First-principles data

At the DFT-r2SCAN level, NbB$_4$ (niobium boride) in Immm shows a mass per unit volume of 4.959 g/cm³, a mean nearest-neighbor separation of 1.904 Å, a unit-cell parameter a of 3.029 Å, a b of 5.118 Å, a lattice constant c of 5.881 Å and a ⟨d$_{NN}$⟩ (Nb site, 12-fold coordination) of 2.340 Å.
At the r2SCAN+rVV10 level, Cu3Au-type Ni$_3$In (+1% [110] uniaxial strain) shows a volume per atom of 12.6 Å^3/atom.
According to DFT-r2SCAN, ordered In$_{0.25}$Ga$_{0.75}$P$_{0.75}$Sb$_{0.25}$ in P3m1 has a formation enthalpy of -0.34 eV per atom.
At the optB86b-vdW level, V$_4$ZnAlC$_2$ (vanadium zinc aluminum carbide) in P$\bar{6}$m2 (at the lattice parameters of V$_4$AuAlC$_2$) shows a D(E) averaged from about 0.2 eV below to about 0.2 eV above E$_F$ of 0.602 states/eV per atom.
At the LAK level, Zr$_2$As (zirconium arsenide) in P$\bar{6}$2m shows a volume per atom of 20.5 Å^3/atom.
At the DFT-PBEsol level, LaGaOSeS in P21/m shows a mean clamped-ion dielectric constant of 7.846 and a long-wavelength refractive index n$_∞$ averaged over polarisation directions of 2.801.
According to r2SCAN+rVV10+SOC, PbHg$_2$ZnTe$_4$ (lead mercury zinc telluride) in P$\bar{4}$m2 has a formation enthalpy of -0.21 eV per atom.
At the rVV10 level, Sb2S3 in Pmn21 shows a calculated direct gap E$_g$,dir of 1.345 eV. In experiments on Sb2S3 (Pnma), the smallest direct gap is 1.72 eV (single crystal, direct, optical absorption).
According to Tersoff (force field), ordered Si$_{0.125}$Ge$_{0.875}$ in P$\bar{4}$m2 (-2% [110] uniaxial strain) has a min. optical phonon freq. at Γ (imag. as negative) of 99.85 cm-1.
At the AM05 level, CdZn4S4Te in R3m shows a directional harmonic mean hole mass ⟨1/m$_h$*⟩⁻¹ of 0.280 m₀.
According to DFT-PBEsol, Hf2SbS in R3m has a min. optical phonon freq. at Γ (imag. as negative) of 108.2 cm-1, a phonon-limited basal-plane resistivity at 300 K of 39.34 micro-ohm cm, a ρ$_c$ (phonon-limited, 300 K) of 37.30 micro-ohm cm, an electron-phonon interaction constant lambda of 0.805 and an electronic MFP λ$_e$ (T = 300 K) of 3.377 nm.
At the DFT-PBEsol level, CsGaPH in P3m1 shows a volume per atom of 22.3 Å^3/atom.
According to DFT-PBEsol, Hf$_2$InB$_2$ (hafnium indium boride) in Cmmm has a min. optical phonon freq. at Γ (imag. as negative) of 106.0 cm-1.
At the DFT (LDA) level, ordered AlP$_{0.5}$As$_{0.5}$ in P3m1 (+3% [0001] uniaxial strain) shows a volume per atom of 21.6 Å^3/atom.
At the DFT-HSE06 level, MoAs$_2$ (molybdenum arsenide) in P6$_3$/mmc shows a volume per atom of 18.6 Å^3/atom. When MoAs2 (C2) is measured, the volume is 16.77 Å³/atom (diffraction).
According to DFT-PBEsol, Ba2AuN in R3m has a volume per atom of 27.0 Å^3/atom.
At the DFT-PBEsol level, LuP2O4Cl in P4/mmm (remark: without LO-TO splitting) shows an ω$_{max}$(Γ) of 597 cm-1.
According to PET-MAD-S 1.6+D3(BJ) (machine-learned potential), Te2As2S in R-3m has a G$_{VRH}$ of 19.51 GPa, a Young's modulus (Voigt–Reuss–Hill average) of 48.56 GPa, an elastic tensor component C$_{11}$ of 82.55 GPa, an elastic tensor component C$_{12}$ of 23.76 GPa, an elastic tensor component C$_{13}$ of 15.53 GPa and an elastic tensor component C$_{33}$ of 35.90 GPa.
According to DFT-r2SCAN, scheelite-type ZrSiO$_4$ has a calculated bandgap of 4.75 eV. Experiment gives ZrSiO4 (phase not stated) a band gap of 6.5 eV (approximate).
At the DFT-PBEsol level, SbAsN$_6$ in R3 (under uniaxial strain of +1.5% in the [11$\bar{2}$0] direction, other dimensions fixed) (remark: without LO-TO splitting) shows an ω$_{max}$(Γ) of 913 cm-1.
At the DFT-HSE06 level, BaAu2Bi2 in P21/m (on the lattice of BaAu2Sb2) shows a calculated bandgap of 0.00 eV.
At the PBEsol+D3(BJ) level, CuCNTe in R3m shows a directional harmonic mean hole mass ⟨1/m$_h$*⟩⁻¹ of 0.300 m₀.
According to PET-MAD-S 1.6 (machine-learned potential), ordered Cd$_{0.25}$Hg$_{0.375}$Zn$_{0.375}$Se in P3m1 has a formation enthalpy of -0.58 eV per atom.
At the MGGAC level, BeCd$_4$Se$_5$ (beryllium cadmium selenide) in I$\bar{4}$ shows a m$_e$* of 0.18 m₀.
At the DFT-PBEsol level, Ru$_3$RhSn$_8$ intermetallic in P422 ((100)-plane biaxial strain: +1%) shows a volume per atom of 19.5 Å^3/atom.
At the r2SCAN+D3(BJ) level, CuC$_2$N$_3$ in Cmcm (remark: doubtful) shows a unit-cell parameter a of 3.372 Å. Measurements on it find a = 3.563, b = 6.111, c = 15.259 Å (293 K, powder X-ray diffraction, on the paper's own axes).
At the PET-MAD-S 1.6 (machine-learned potential) level, ordered K$_3$AgI$_{0.5}$Br$_{1.5}$ in C2 shows a min. optical phonon freq. at Γ (imag. as negative) of 31.98 cm-1.
At the SCAN+rVV10 level, AgAuAl$_2$O$_4$ (silver gold aluminum oxide) in P$\bar{6}$m2 (superlattice with 1/1 periodicity) shows a formation enthalpy of -2.24 eV per atom.
According to PET-OMat-S (machine-learned potential), ordered Mg$_{0.4}$Cd$_{0.2}$Zn$_{0.4}$O in R3m has a min. optical phonon freq. at Γ (imag. as negative) of 49.57 cm-1, an average κ$_L$ at 300 K of 18.14 W/(m·K), an in-plane (⊥ c) lattice thermal conductivity at 300 K of 23.38 W/(m·K) and an average lattice thermal conductivity of the isotopically pure crystal at 300 K of 19.38 W/(m·K).
At the DFT-PBEsol level, BeCdZn2Te4 in R3m shows a formation enthalpy of -0.34 eV per atom.
According to DFT-PBEsol, SrAg$_2$GeP in I4mm has an intrinsic resistivity at 300 K of 14.7 micro-ohm cm.
At the SevenNet-l3i5+D3(BJ) (machine-learned potential) level, Rb2NaAuO in P4/mmm shows a volume per atom of 28.1 Å^3/atom.